Calculated properties

Formula	Space group	Functional	Remark	Mean atomic volume [A^3/atom]	lab value
IrNaSnTi	F-43m, No. 216	HSE06	-	16.6	-
AgAl3Ge2Y3	P-62m, No. 189	PET-OMat-S (machine-learned potential)	-	20.5	-
HfSe4TaTe2Zr	Cm, No. 8	r2SCAN+D3(BJ)	-	26.3	-
Cs4Cu3NiAs4	P1	r2SCAN	-	31.2	-
Ca2Pd6Ga	C2/m	PET-OMAD-S (machine-learned potential)	-	17.6	-
BiO6ScSr2	R-3, No. 148	SevenNet-l3i5+D3(BJ) (machine-learned potential)	-	14.1	-
ordered Zn0.4Hg0.6S0.2Te0.8	Cm, No. 8	Stillinger-Weber (force field)	-	29.3	-
Br2Cs2F4Pt	I4/mmm, No. 139	PET-MAD-S 1.6+D3(BJ) (machine-learned potential)	-	23.6	-
NaCl-type CHf	-	PBEsol	-	12.2	-
GeSbTe3	Cm, No. 8	rev-vdW-DF2	-	30.0	-
MgYSc4	P4/mmm	PET-OMat-S (machine-learned potential)	-	25.6	-
Ag3AuLa4	Pm, No. 6	PBEsol	-	27.0	-
ordered AgTa0.25Nb0.75O3	Im-3m, No. 229	SevenNet-l3i5 (machine-learned potential)	-	13.0	-
CuGe2PtSr	I-4m2, No. 119	r2SCAN+SOC	-	19.3	-
MnO6Sr2Te	I4/m, No. 87	SevenNet-0 (machine-learned potential)	not the ground state	13.4	-
B2F2GeO3	Cm, No. 8	r2SCAN+rVV10	-	9.5	-
BaMoNiO6Sr	F-43m, No. 216	MACE-MPA-0 (machine-learned potential)	-	13.2	-
BaF8Mo2	Immm, No. 71	r2SCAN+D3(BJ)	not the ground state	14.4	-
Cu2ZnAl2	Pmmn	r2SCAN+rVV10	-	14.3	-
KOTl	C2/m, No. 12	r2SCAN	-	23.5	volume 23.41 Å³/atom (diffraction)
Ca4LaY3Ir4Zn4	C2	HSE06	-	23.7	-
Ca2Nb2O7	C2/m	PBEsol	-	15.8	Ca2Nb2O7 (Pna21): volume 12.72 Å³/atom (diffraction)
CoPtNi3Al3	Amm2	PBEsol	-	11.9	-
Cl8KNa2Pb2	P-1, No. 2	PBEsol	doubtful: it relaxed to a cell whose proportions differ from the given one's by over 8%	30.4	-
Ba2MgSr	P4mm, No. 99	r2SCAN	-	52.1	-
K3RbCd2Cl4Br4	Amm2	PET-OMAD-S+D3(BJ) (machine-learned potential)	-	29.9	-
Al5RuTaTi	P4/mmm, No. 123	HSE06	-	15.3	-
Ni2Si3Ti	I4/mmm, No. 139	PBEsol	-	13.2	-
6R-CaSi2	R-3m	MACE-MPA-0 (machine-learned potential)	-	21.6	CaSi2 (P-3m1): volume 22.25 Å³/atom (diffraction)
PtRu2Sc3	P4/mmm, No. 123	r2SCAN	-	16.7	-
La2N3OTa	Immm, No. 71	PBEsol	-	14.6	-
Pt5VZn3	Imm2, No. 44	HISS	doubtful: it relaxed to a cell whose proportions differ from the given one's by over 8%	14.5	-